ordered K0.25Na0.75O2 [No. 12] by r2SCANh → calculated energy band gap 1.78 eV
CuGePSe [No. 160] by HSE06 → calculated energy band gap 0.00 eV
corundum-type gallium oxide, without spin polarization by r2SCAN+rVV10 → volume per atom 9.6 Å³ per atom [expt.: Ga2O3 (C2/m): volume 10.44 Å³/atom (273 K, diffraction)]
Sr2TeO5 [No. 58] by r2SCAN → E_form -2.15 eV per atom
Ba2HfIrO6 [No. 164] by r2SCAN → E_form -2.76 eV per atom
Ni2ScNbO6 [No. 2] by r2SCAN+U → volume per atom 10.9 Å³ per atom
(010)-oriented CrB-type YCo surface by r2SCAN → surface energy σ 0.79 J/m^2
sulfur [No. 13], without spin polarization by r2SCAN+rVV10 → volume per atom 24.4 Å³ per atom [expt.: S (Fddd): volume 26.15 Å³/atom (293 K, diffraction)]
Ru2Cu4Si [Cm] by r2SCAN → E_form -0.14 eV per atom
MoMnSb2 [No. 58] by r2SCAN+rVV10 → volume per atom 19.6 Å³ per atom
Sc5Ge2 [No. 123] by r2SCAN → net magnetic moment μ 0.00 μB per atom
HfMn3Co8Si4 [No. 221] by r2SCAN → shear modulus G 115 GPa, Young's modulus (Y) 294 GPa
ZrTiO3 [No. 9] by r2SCAN+U → calculated energy band gap 0.49 eV
bismuth niobate [No. 9] by DD-r2SCANH with spin-orbit coupling → difference between the lowest direct and fundamental band gaps (E_dir − E_g) in DD-r2SCANH 0.23 eV
(0001)-oriented Sc3Co4Pd2In3 surface [No. 164] by r2SCAN → surface energy σ 1.76 J/m^2
Li4Hf2TiS6 [P21/m], (001) surface by r2SCAN → work function φ 2.31 eV
VZnC [No. 129] by r2SCAN → net magnetic moment μ 0.00 μB per atom
KMnFe4O8 [No. 14] by r2SCAN+U → volume per atom 12.3 Å³ per atom
NiIr7 [No. 225] by r2SCAN → maximum magnetic moment on an individual atom 1.15 μB, magnetization 0.27 T, spin polarization ratio at the Fermi energy (absolute value) 12 %, magnetic energy difference ΔE = E_other − E_FM (lowest-energy other order) 200 meV per magnetic atom
Al2RuVO6 [No. 5] by r2SCAN+U → volume per atom 9.3 Å³ per atom
silver indium sulfide [No. 156] by r2SCAN → volume per atom 21.7 Å³ per atom [expt.: AgInS2 (R-3m): volume 19.76 Å³/atom (diffraction)]
Sr2ZnO2(SeO4) [No. 14] by r2SCAN → net magnetic moment μ 0.00 μB per atom
Ag2TiSnO6 [P2/m] by r2SCAN+rVV10 → net magnetic moment μ 0.00 μB per atom
Ag2TaXeF11 [C2/c] by r2SCAN+rVV10 → shear modulus G 13 GPa, Young's modulus (Y) 32 GPa
bixbyite-type titanium(III) oxide by r2SCAN+U → bulk modulus K 198 GPa [expt.: Ti2O3 (R-3c): bulk modulus 206 GPa (powder, synchrotron X-ray diffraction in a diamond anvil cell)]
BaSc2O4 [C2/c] by HSE06 → calculated energy band gap 5.60 eV
W2FePd [No. 51] by the learned potential PET-OMATPES, at its own relaxed structure and not DFT's → volume after relaxation with a machine learning potential 15.08 Å³ per atom, MLIP formation energy (MLIP-relaxed structures) 0.014 eV per atom, energy relative to competing phases from a machine-learning potential at its own optimized geometries 79 meV/atom
Cd2Zn5Fe2S10 [No. 28] by r2SCAN+rVV10 → net magnetic moment μ 0.00 μB per atom
NbSeO4 [P-1] by r2SCAN+rVV10 → maximum magnetic moment on an individual atom 0.33 μB, magnetization 0.00 T, magnetic energy difference ΔE = E_other − E_FM (lowest-energy other order) -46 meV per magnetic atom
Ti2SeS2 [No. 4] by r2SCAN+rVV10 → calculated density 4.36 g/cm3, E_hull (compound itself excluded from the hull) -6 meV/atom, cohesive energy E_c 5.32 eV per atom, total density of states (TDOS) at E_F 0.45 per eV per atom
CaAl2SiC3 [No. 62] by the RPA on formation and cohesion (on r2SCAN's orbitals) → RPA formation energy -0.24 eV per atom, RPA atomization energy per atom 5.07 eV per atom
Ba2RhNbO6 [Fm-3m] by r2SCAN → E_form -2.67 eV per atom